Simulation summary

When H (space group I4/mmm) (-2.4% uniaxial strain along [001]) is calculated with hybrid DFT (HSE06), the calculated lowest direct bandgap is 11.21 eV. Measurements on unstrained H2 (P63/mmc) find a band gap of 14.5 eV (vacuum-ultraviolet absorption).
We ran DFT (PBEsol) on HgS2 (space group Pa-3, No. 205) and found that its lowest zone-centre optic mode frequency (negative when imaginary) is 32.63 cm-1.
When ordered HfS0.5SeTe0.5 (space group P3m1, No. 156) (P3m1 chemical order, 10% hetero-pairs) is calculated with DFT (PBE) (remark: doubtful: it includes the strain energy of another functional's geometry), the configurational energy relative to the ordered P3m1 structure containing 20% unlike pairs is -4.005 meV per atom.
When B2NSb (space group R3m, No. 160) is calculated with DFT (PBE), the E_f is 0.78 eV atom⁻¹.
We ran DFT (PBE) on β-disodium disulfide (space group P6_3/mmc, No. 194) (+0.5% uniaxial strain parallel to [0001]) (remark: doubtful) and found that its static k value is 8.1.
When TiMoN2 (space group P-6m2, No. 187) (under biaxial strain of -1.5% in the (0001) plane, other dimensions fixed) is calculated with DFT (r2SCAN), the density of states N(E) averaged over approximately E_F ± 0.2 eV is 0.471 states/eV per atom, the E_strained − E_unstrained is 9.716 meV per atom and the average in-plane stress (tensile positive) is -10.73 GPa.
When ordered RbTa0.5Nb0.5O3 (space group Fm-3m, No. 225) is calculated with DFT (PBEsol), the average volume per atom is 13.1 Å³/atom.
We ran MACE-MPA-0 (machine-learned potential) on ordered LiCuP0.25As0.75 (space group Amm2, No. 38) and found that its average volume per atom is 15.4 Å³/atom.
We ran DFT (r2SCAN) on In2AlN3 (space group Immm, No. 71) (cell parameters taken from Sc2AlN3) and found that its calculated lowest direct bandgap is 2.342 eV.
We ran TPSS on Mo5Ni (space group P-6m2, No. 187) and found that its E_f is 0.36 eV atom⁻¹.
When ordered Mg0.5Cd0.5Te (space group P4/mmm, No. 123) (-1.5% uniaxial strain parallel to [001]) is calculated with DFT (r2SCAN), the density of states N(E) averaged over approximately E_F ± 0.2 eV is 0.160 states/eV per atom, the average band velocity magnitude at E_F is 4.150 10⁵ m/s, the E_strained − E_unstrained is 1.495 meV per atom and the uniaxial normal stress (compression negative) is -1.234 GPa.
We ran WC on SiGe (space group I-4m2) (+3% uniaxial strain along [110]) (remark: without LO-TO splitting) and found that its highest optical phonon frequency at Γ is 463 cm-1. Measurements on Si0.5Ge0.5 (diamond-type random alloy, Fd-3m) find a highest zone-centre phonon of 490 cm⁻¹ (film, 300 K, Raman scattering).
When YPbPS (space group P4/mmm, No. 123) is calculated with MACE-MPA-0 (machine-learned potential), the average volume per atom is 24.8 Å³/atom.
We ran PET-OMat-S (machine-learned potential) on La2AuAgSb4 (space group P-4m2) and found that its elastic modulus C44 is 35.17 GPa.
We ran DFT (PBE) on Hf2NiGa8 (space group P4/mmm) and found that its E_f is -0.34 eV atom⁻¹.
When nisbite (nickel diantimonide) (-0.8% (010) biaxial strain) is calculated with DFT (r2SCAN), the average volume per atom is 20.9 Å³/atom. Measurements on unstrained NiSb2 (Pnnm) find a volume of 20.95 Å³/atom (diffraction).
We ran DFT (PBE) on W2MnNi3Ga2 (space group Pn-3m) and found that its net spin moment is 0.00 μ_B/atom.
When ordered W0.5Mo0.5O3 (space group P2_1/m, No. 11) (under biaxial strain of -1.5% in the (001) plane, other dimensions fixed) is calculated with DFT (PBEsol) (remark: doubtful: the gap is so narrow that the bands may be crossed or inverted), the calculated lowest direct bandgap is 0.152 eV.
We ran PET-OMAD-S (machine-learned potential) on K2TaCl6 (space group Fm-3m) (at 1 GPa) and found that its average volume per atom is 24.7 Å³/atom. As measured, K2TaCl6 (Fm-3m) at ambient pressure has a volume of 27.72 Å³/atom (293 K, diffraction).
When Sc4Co4Zn3In (space group Amm2, No. 38) is calculated with DFT (PBE), the net spin moment is 0.24 μ_B/atom.
When Pb4Sn2Nb2O13 (space group Imm2, No. 44) is calculated with HSE06@PBE, the calculated lowest direct bandgap is 3.116 eV.
We ran DFT (PBE) on Cs2LiInCl6 (space group Fm-3m) and found that its lowest zone-centre optic mode frequency (negative when imaginary) is 47.07 cm-1 and its direction-averaged optical dielectric constant is 3.045.
We ran HSE06@PBE on CaTlGaN2 (space group Cm, No. 8) and found that its calculated VBM–CBM gap is 1.06 eV.
We ran PBE+D3(BJ) on ZrTiN2Cl2 (space group Pmm2) and found that its a is 3.394 Å, its cell length b is 4.026 Å, its cell length c is 7.921 Å, its ρ is 3.651 g/cm3 and its average nearest-neighbour interatomic distance is 2.208 Å.
We ran DFT (LDA) on PbMn2GeO6 (space group P4mm, No. 99) and found that its E_f is -1.60 eV atom⁻¹.
When SnPbO2 (space group P4mm, No. 99) (-4.5% (001) biaxial strain) is calculated with PBE+D3(BJ), the E_strained − E_unstrained is 38.47 meV per atom and the average in-plane stress (tensile positive) is -7.624 GPa.
We ran DFT (PBE) on BaPbNb2O6 (space group P4/mmm, No. 123) (P4/mmm chemical order, 33% hetero-pairs) (remark: doubtful: it includes the strain energy of another functional's geometry) and found that its energy difference ΔE with respect to the Fm-3m ordered configuration is 2.966 meV per atom.
When SnMoSe4 (space group P-6m2, No. 187) (+2.25% (0001) biaxial strain) is calculated with DFT (r2SCAN), the density of states N(E) averaged over approximately E_F ± 0.2 eV is 0.191 states/eV per atom.
When Ga2AlPAs2 (space group I-4m2, No. 119) (+0.75% uniaxial strain parallel to [100]) is calculated with DFT (PBEsol), the calculated VBM–CBM gap is 1.22 eV.
When indium monophosphide (InP) (space group R-3m, No. 166) is calculated with SevenNet-l3i5 (machine-learned potential), the isotropic shear modulus μ (Hill approximation) is 18.05 GPa, the VRH Young's modulus is 47.33 GPa, the elastic modulus C11 is 75.78 GPa, the elastic modulus C12 is 35.11 GPa, the elastic modulus C13 is 19.99 GPa and the elastic modulus C33 is 75.69 GPa. Experiment gives InP (F-43m) a shear modulus of 34 GPa. Experiment gives InP (zincblende, F-43m) a Young's modulus of 93.8 GPa (isotropic polycrystal average).
When titanium disulphide (TiS2) (space group P-3m1, No. 164) is calculated with PBE+D3(BJ), the density of states N(E) averaged over approximately E_F ± 0.2 eV is 0.178 states/eV per atom and the average band velocity magnitude at E_F is 3.349 10⁵ m/s.
When ordered In0.25Ga0.75Se (space group P3m1, No. 156) is calculated with PBE+D3(BJ), the average volume per atom is 25.7 Å³/atom.